Computed values

crystal & symmetry & case & functional & remark & result & experiment \\
\hline
6H-ZnS & - & (10-10) surface plane, film 7.6 angstroms in thickness & GGA-PBEsol & - & calculated direct band gap 0.978 eV & bulk ZnS (6H, P63mc): band gap 3.84 eV \\
SnHf$_{3}$O$_{8}$ & Immm, No. 71 & - & GGA-PBEsol & - & a 6.404 Å; lattice parameter b 6.778 Å; c lattice constant 6.818 Å; theoretical density 8.777 g/cc; mean distance to the closest neighbouring atom 2.071 Å; smallest interatomic separation 2.067 Å & - \\
CaF2-type NiSi$_{2}$ & - & (110) surface plane, film 7.7 angstroms in thickness & GGA-PBE & - & mean distance to the closest neighbouring atom 2.336 Å; separation of the film's two opposite outermost atomic planes 5.759 Å; smallest interatomic separation 2.296 Å & - \\
pyrite-type CdS$_{2}$ & - & - & HSE06@PBE & - & calculated direct band gap 2.495 eV & - \\
ordered AlSe$_{0.75}$S$_{0.25}$ & R3m, No. 160 & - & HSE & - & calculated largest eigenvalue gap in the neighborhood of the Fermi level 1.898 eV; calculated energy gap between occupied and unoccupied states 1.898 eV & - \\
Nb$_{3}$CN$_{2}$ & Immm, No. 71 & - & PET-MAD-S 1.6 (machine-learned potential) & - & cell volume per atom 11.1 Å³/atom & - \\
ordered Cd$_{0.5}$Zn$_{0.5}$S$_{0.5}$Se$_{0.5}$ & P3m1, No. 156 & - & GGA-PBE & - & a 4.120 Å; c lattice constant 6.759 Å; theoretical density 4.827 g/cc; mean distance to the closest neighbouring atom 2.442 Å; smallest interatomic separation 2.354 Å & - \\
layered hexagonal AlN & - & (10-10) surface plane, film 5.7 angstroms in thickness & GGA-PBE & - & E$_{vac}$ − E$_{VBM}$ 5.04 eV & AlN (P63mc): ionisation energy 9.5 eV (air-exposed epitaxial film, unchanged after sputter and anneal, synchrotron ARUPS) \\
Ga2LuInO6 & R3 & - & r²SCAN & doubtful: it includes the strain energy of another functional's geometry & formation energy referenced to the R3 phases of GaLuO$_{3}$ and GaInO$_{3}$ 4.497 meV per atom & - \\
CoAu3 & Pm-3m & - & LAK & not the ground state & maximum local spin moment 2.037 μB & - \\
ordered GaTe$_{0.5}$Se$_{0.5}$ & Cm, No. 8 & two-dimensional crystal, 3 layers thick & PBE+D3(BJ) & doubtful & mean spacing of neighbouring layers 5.535 Å & - \\
ScVAs$_{2}$Br$_{2}$ & Pm, No. 6 & two-dimensional crystal, 2 layers thick & MACE-MPA-0+D3(BJ) (machine-learned potential) & - & cleavage energy E$_{cl}$ 0.39 J m-2 & - \\
Ag$_{2}$NiSn & Pmn2$_{1}$, No. 31 & - & PET-OMat-S (machine-learned potential) & - & formation enthalpy 0.04 eV atom⁻¹ & - \\
ferroelectric LiTaO$_{3}$ & R3c, No. 161 & - & GGA-PBEsol & - & static relative permittivity 40.6 & static permittivity 47 (298 K) \\
ordered Mg$_{0.5}$Hg$_{0.5}$S & R3m, No. 160 & N at the S position (N$_{S}$) (next to 1 Hg and 3 Mg), 25% nitrogen-substituted, +1.5% equibiaxial strain in (0001) ∥ cubic {111} & GGA-PBEsol & doubtful: differences from other cells or methods may come from unequal k-meshes, smearings or other settings & maximum local spin moment 0.555 μB & - \\
TiSn$_{3}$S$_{5}$Se$_{3}$ & P3m1, No. 156 & neutral S-on-Sn antisite (S$_{Sn}$) (site 1 of 3), cell size N$_{atoms}$ = 36 & PBE+D3(BJ) & - & mean outward displacement of first-shell atoms from the defect site -0.095 Å; max. displacement of host atoms 0.121 Å & - \\
zincblende CdSe & F-43m, No. 216 & (110) surface plane, film 11.0 angstroms in thickness & DFT-LDA & doubtful: it includes the strain energy of another functional's geometry & surface energy σ 0.42 J m-2 & - \\
Ga$_{6}$Te$_{3}$SeS$_{2}$ & - & two-dimensional crystal & r²SCAN & - & formation enthalpy -0.52 eV atom⁻¹ & - \\
WMoGe2Si2 & - & (100) film, about 8 Å thick (on the ordered crystal's own axes), with Sn for the outermost Ge & GGA-PBE & - & work function Φ 4.42 eV & - \\
Bi$_{2}$Te$_{3}$ & R-3m, No. 166 & two-dimensional crystal, layer number N = 1 & AM05 & - & E$_{vac}$ − E$_{VBM}$ 5.31 eV & Bi2Te3 (R-3m): ionisation energy 5.3 eV (photoemission threshold) \\
ordered Mg$_{0.25}$Cd$_{0.25}$Zn$_{0.5}$O & Amm2, No. 38 & - & PBE+D3(BJ) & - & electron band mass 0.19 m_e & - \\
PbSe & Cmcm, No. 63 & two-dimensional crystal, 3 layers thick & DFT-LDA & - & E$_{vac}$ − E$_{VBM}$ 4.56 eV & - \\
alpha-cristobalite GeO$_{2}$ & P4$_{1}$2$_{1}$2, No. 92 & - & PBEsol+D3(BJ) & doubtful: it includes the strain energy of another functional's geometry & formation enthalpy -1.63 eV atom⁻¹ & GeO2 (phase not stated): formation enthalpy -128.6 kcal/mol (298 K) \\
orthorhombic NiGe & - & (100) surface plane, film 10.8 angstroms in thickness & GGA-PBE & - & mean distance to the closest neighbouring atom 2.373 Å; separation of the film's two opposite outermost atomic planes 10.04 Å; smallest interatomic separation 2.335 Å & - \\
Hf2Si & I4/mcm & - & DFT-LDA & - & formation enthalpy -0.79 eV atom⁻¹ & formation enthalpy -188.3 kJ/mol \\
MgTiO$_{3}$ & C2/m, No. 12 & - & rigid-ion Morse (force field) & - & incompressibility 138 GPa & MgTiO3 (R-3): bulk modulus 161 GPa (single crystal, high-pressure single-crystal X-ray diffraction) \\
NbWS$_{2}$Se$_{2}$ & P-6m2, No. 187 & neutral Se vacancy (V$_{Se}$), cell size N$_{atoms}$ = 24 & PBE+D3(BJ) & - & density of states within about 0.4 eV of the Fermi energy 0.381 states/eV per atom & - \\
ScAl$_{2}$In$_{3}$N$_{6}$ & C2/m, No. 12 & (010) surface plane, film 14.1 angstroms in thickness & vdW-DF2 & doubtful: it includes the strain energy of another functional's geometry & surface energy σ 1.56 J m-2 & - \\
Al$_{2}$NP & P3m1, No. 156 & neutral interstitial Al (Al$_{i}$), 36-atom supercell, referenced to the pure elements & MACE-MPA-0 (machine-learned potential) & - & E$_{form}$ 1.90 eV & - \\
BaCd$_{2}$P$_{2}$ & P-3m1, No. 164 & (10-11) surface plane, film 6.9 angstroms in thickness & r²SCAN & - & E$_{vac}$ − E$_{VBM}$ 3.69 eV & - \\
ordered In$_{0.5}$Ga$_{0.5}$Se & P3m1, No. 156 & two-dimensional crystal, layer number N = 1 & PBEsol+D3(BJ) & doubtful & E$_{vac}$ − E$_{VBM}$ 5.67 eV & - \\
Si3CGe2 & Cm & neutral Ge-on-C antisite, 30-atom cell, from the pure elements & PET-OMAD-S (machine-learned potential) & - & E$_{form}$ -0.10 eV & - \\